First-principles data

With r2SCAN+rVV10, we obtain for BaBiO2Cl (Cmmm) a volume of 21.9 Å³ per atom.

Calculations on LiMgAuC4 (C2) with r2SCAN meta-GGA yield a volume of 16.2 Å³ per atom.

Calculations on Ba2BiAt (R-3m) with r2SCAN+rVV10 yield an energy of formation of -1.49 eV per atom.

Calculations on CaCd2P2 (P-3m1, trigonal) with HSE06 hybrid DFT yield a volume of 22.5 Å³ per atom. Experimentally, it has a volume of 22.28 Å³/atom (diffraction).

With r2SCAN meta-GGA, we obtain for K3O12W4 (P4/mmm, tetragonal) a density of 7.35 g/cm³, a cohesive energy of 5.95 eV/atom and a states at Fermi level of 0.18 per eV per atom.

With optB86b-vdW, we obtain for SnO (P213) a calculated band gap of 2.09 eV. When SnO (P4/nmm) is measured, the band gap is 0.7 eV.

Calculations on S4SiZn2 (Pmc21, orthorhombic) with r2SCANh yield a volume of 20.7 Å³ per atom.

Calculations on TlLuMg3S5 (R3m) with HSE06 with spin-orbit coupling yield a calculated band gap of 2.37 eV.

With r2SCAN+rVV10, we obtain for Ra2MgMoO6 (P-3m1) a volume of 15.3 Å³ per atom.

Calculations on silicon(IV) sulfide (P3121, trigonal) with HSE06 hybrid DFT yield a calculated least direct gap of 3.47 eV.

Calculations on RhPd2Pt2Zn5 (R-3m) (no spin) with r2SCAN meta-GGA yield an energy of formation of -0.60 eV per atom.

Calculations on AsCdF7 (Pmma, orthorhombic) (NM calculation) with r2SCAN meta-GGA yield a density of 3.92 g/cm³ and a cohesive energy of 3.46 eV/atom.

With HSE06 hybrid DFT, we obtain for ordered Hf0.5Zr0.5I2 (Pm, monoclinic) a calculated least direct gap of 0.92 eV, a density of 5.93 g/cm³ and an energy above competing phases of 47 meV/atom.

With r2SCAN meta-GGA, we obtain for Sc3ZnC4 (Immm) a calculated band gap of 0.00 eV.

With r2SCAN+rVV10, we obtain for AlB4H16Li (P-4, tetragonal) a net moment of 0.00 μB per atom.

With an optimally tuned hybrid (PBE-based, with a spin-orbit correction), we obtain for cubic barium difluoride (Fm-3m, cubic) a calculated excess of the least direct gap over the band gap, by the optimally tuned hybrid of 0.09 eV.

Calculations on CaCoSiZr (P4/nmm, tetragonal) with r2SCAN meta-GGA yield a net moment of 0.00 μB per atom.

Calculations on Ga2Ni3Y (P6/mmm, hexagonal) with r2SCAN meta-GGA yield a net moment of 0.00 μB per atom.

Calculations on Fe3Li3MoO8 (R-3m, rhombohedral) with r2SCAN+U yield an energy of formation of -1.87 eV per atom.

Calculations on SrCu9Sn4 (I4/mcm) with r2SCAN meta-GGA yield a density of 8.18 g/cm³, an energy above competing phases of -13 meV/atom, a cohesive energy of 3.71 eV/atom and a states at Fermi level of 0.18 per eV per atom.

With r2SCAN meta-GGA, we obtain for CuMnInSe3 (Cm) a volume of 24.7 Å³ per atom.

With r2SCAN+rVV10, we obtain for KO3Te (R3, rhombohedral) a volume of 16.1 Å³ per atom.

Calculations on BaBi2Mg2 (P-3m1, trigonal) with r2SCANh yield an energy of formation of -0.84 eV per atom.

With DD-RSH-CAM, we obtain for wurtzite-derived Mg2N3P a calculated excess of the least direct gap over the band gap by DD-RSH-CAM of 0.86 eV.

Calculations on NiSiTa (Pnma, orthorhombic) (NM calculation) with r2SCAN meta-GGA yield a density of 11.19 g/cm³, a cohesive energy of 6.47 eV/atom and a states at Fermi level of 0.526 per eV per atom.

Calculations on tellurium(IV) oxide (Fdd2, orthorhombic) with r2SCAN+rVV10 yield a net moment of 0.00 μB per atom.

Calculations on MgCoRh2 (Fm-3m) with DFT (PBE) yield a volume of 14.0 Å³ per atom.

With r2SCAN meta-GGA, we obtain for Pt5Ru4Sb (Cmmm, orthorhombic) a bulk modulus of 250 GPa.

With DFT (PBEsol), we obtain for LaLu2Pt2 (P21/m) a volume of 24.6 Å³ per atom.

Calculations on fergusonite-type neodymium orthotantalate with DFT (PBE) yield an energy of formation of -3.19 eV per atom.

Calculations on sodium technetate(VII) (I-42m, tetragonal) with r2SCAN meta-GGA yield a shear modulus of 11.3 GPa and a Young's modulus of 30 GPa.

With r2SCAN+U, we obtain for CeCs2F6Na elpasolite a density of 4.62 g/cm³.